Simulation summary

lanthanum lutetium oxide (LaLuO3) (P-6m2, #187) was studied in DFT (r2SCAN), where its V/N equals 20.0 Å³ per atom.
Sn3Si4C3 (R3m, #160) was studied in DFT (PBEsol), where its V/N equals 17.5 Å³ per atom.
TeO3 (P6322) was studied in PET-OMat-S (machine-learned potential), where its V/N equals 11.5 Å³ per atom. In experiments on TeO3 (R-3c), the volume is 11.27 Å³/atom (diffraction).
Within r2SCAN+SOC, Al4BNPAs3 (Cm, #8) is found to have a V/N of 18.0 Å³ per atom.
Ba2La2AsP (Imma) was studied in PET-OMAD-S (machine-learned potential), where its V/N equals 31.0 Å³ per atom.
Within mBEEF, Mn2RhIn (F-43m, #216) (remark: not the ground state) is found to have a V/N of 15.8 Å³ per atom.
Nb2IrPd (P4/mmm) was studied in MS2, where its V/N equals 15.8 Å³ per atom.
Within hybrid DFT (HSE06), InB4Sb5 (Imm2, #44) is found to have a V/N of 20.5 Å³ per atom.
Al3B2P3As2 (R3m, #160) (-1.5% biaxial strain in the (0001) plane) was studied in hybrid DFT (HSE06), where its V/N equals 17.3 Å³ per atom.
Within DFT (r2SCAN), W2GeSi (Fm-3m) is found to have a V/N of 14.6 Å³ per atom.
wolfram (W) (Cccm, #66) was studied in DFT (PBEsol), where its V/N equals 16.1 Å³ per atom. In experiments on W (Im-3m), the volume is 15.85 Å³/atom (diffraction).
Within DFT (PBEsol), InPO4 (I41/amd) is found to have a V/N of 11.1 Å³ per atom. As measured, InPO4 (Cmcm) has a volume of 11.75 Å³/atom (diffraction).
ZrTi3Ag4 (P4mm) was studied in DFT (r2SCAN), where its V/N equals 17.7 Å³ per atom.
4H-zinc monosulfide (-1.2% uniaxial strain along [11-20]) was studied in Stillinger-Weber (force field), where its V/N equals 19.7 Å³ per atom. Measurements on unstrained ZnS (4-layer polytype, P63mc) find a volume of 19.81 Å³/atom (diffraction).
Ag2CdSnSe4 (I-42m) (+1.5% biaxial strain in the (110) plane) was studied in PET-OMat-S (machine-learned potential), where its V/N equals 29.4 Å³ per atom.
Pt2Pd2Hg (Immm, #71) was studied in PET-OMat-S (machine-learned potential), where its V/N equals 16.5 Å³ per atom.
Within PET-OMAD-S (machine-learned potential), Au2In2Sb (P-3m1) (-1.5% uniaxial strain along [11-20]) is found to have a V/N of 23.4 Å³ per atom.
Within DFT (r2SCAN), YP2 (P6/mmm) is found to have a V/N of 18.7 Å³ per atom.
Within vdW-DF-cx, IrPt2Al2 (P-3m1) (at 5 GPa) is found to have a V/N of 14.9 Å³ per atom.
Sn4SSe3 (R-3m, #166) (-1.2% uniaxial strain along [1-100]) was studied in LC-ωPBE+SOC (remark: doubtful: the cells may be in different spin or electronic states, so their differences needn't come from the stated change), where its V/N equals 26.3 Å³ per atom.
NaLiZnS2 (P3m1, #156) was studied in WC, where its V/N equals 18.0 Å³ per atom.
Within hybrid DFT (HSE06), B2Al4P5As (P3m1) (+0.75% biaxial strain in the (0001) plane) is found to have a V/N of 18.1 Å³ per atom.
Within hybrid DFT (HSE06), Mg3Al (Fm-3m, #225) is found to have a V/N of 20.8 Å³ per atom.
Mg2Zn2S3Te (Amm2) (at 2 GPa) was studied in hybrid DFT (HSE06), where its V/N equals 22.8 Å³ per atom.